Computed values

crystal	space group	case	functional	remark	average volume per atom [Å³/atom]	experiment
Ga$_4$P$_3$As	I-42m	-	LDA	-	20.6	-
Ca$_2$IrO$_4$	I4/mmm	-	BEEF-vdW	-	13.3	Ca2IrO4 (P-62m): volume = 11.70 Å³/atom (diffraction)
RbTlAu$_2$I$_4$	I222	-	r²SCAN	-	40.8	-
W3Se3S2Te	Cm	-	MACE-MPA-0+D3(BJ) (machine-learned potential)	-	20.0	-
FeCu2Co2Pt4	Cm	-	EAM (force field)	-	12.6	-
AuCuO2	R-3m	-	optPBE-vdW	-	14.9	-
Zn$_2$Ti$_2$SnO$_8$	C2/m	-	LC-ωPBE	-	11.5	-
Ba$_3$ZrTi$_2$O$_9$	Cmmm	at 6 GPa	r²SCAN	-	13.0	-
Fe$_3$CoNi$_{12}$	P4/mmm	-	r²SCAN	-	10.8	-
AlGaNAs	Pmm2	Pmm2 order with 67% unlike pairs	r²SCAN	-	16.1	-
TiNi$_2$Si$_3$	R3m	at 4.5 GPa	r²SCAN	-	13.3	-
B$_7$N$_3$P$_3$As	Imm2	+0.8% uniaxial strain along [001]	PET-OMAD-S+D3(BJ) (machine-learned potential)	-	9.1	-
Hf4Zn2Sn5	P2/m	-	r²SCAN	-	21.1	-
Mg3Zn3Se2Te4	P3m1	-	HSE	-	28.9	-
FeSi-type RuSi	P213	+0.75% biaxial strain in the (111) plane	r²SCAN	-	13.2	-
Ti$_5$Ga$_2$N$_3$	R-3m	at 4 GPa	PET-OMat-S (machine-learned potential)	-	12.2	-
CS$_{14}$	R-3m	at 3 GPa	rVV10	-	22.1	CS14 (R-3m) at ambient pressure: volume = 25.30 Å³/atom (diffraction)
Ba$_4$Zn$_2$N$_2$AsP	Pm	-	MACE-MPA-0+D3(BJ) (machine-learned potential)	-	24.8	-
InGaMgS$_4$	R3m	-	GGA-PBEsol	-	21.4	-
Ga4Si2TeSe	I-4	at 1 GPa	PET-MAD-S 1.6 (machine-learned potential)	-	24.0	-
Ag$_2$MgSnSe$_2$Te$_2$	C2	-	GGA-PBEsol	-	29.6	-
CrFe5Al2	I4/mmm	-1.2% uniaxial strain along [001]	LDA	-	10.6	-
C$_4$H$_{11}$NO$_2$Te	Pmn2$_1$	-	SevenNet-0+D3(BJ) (machine-learned potential)	doubtful: it relaxed to a cell whose proportions differ from the given one's by over 8%	9.2	-
SnV2S5Te	P3m1	+0.5% biaxial strain in the (0001) plane	vdW-DF2	-	23.1	-
V$_4$ZnC$_2$As	P-6m2	-	HSE	-	11.7	-
BiAs$_7$Se$_{12}$	Pm	-	r2SCAN+D3(BJ)	-	25.4	-
MoTlOF$_2$	P4/mmm	-	r²SCAN	-	14.6	-
Na$_2$AlH$_5$	P4/mmm	+2.4% biaxial strain in the (110) plane	LDA	-	11.6	-
CdSnZn$_2$Te$_4$	I-4	+1.5% biaxial strain in the (001) plane	GGA-PBEsol	-	33.3	-
Rb3CrTe4	I-43m	-1% biaxial strain in the (001) plane	GGA-PBEsol	-	38.8	-
NiCu$_6$	C2/m	-0.75% uniaxial strain along [010]	SevenNet-l3i5 (machine-learned potential)	-	11.6	-
HfTa$_2$C	Cmcm	-	SevenNet-l3i5 (machine-learned potential)	-	16.4	-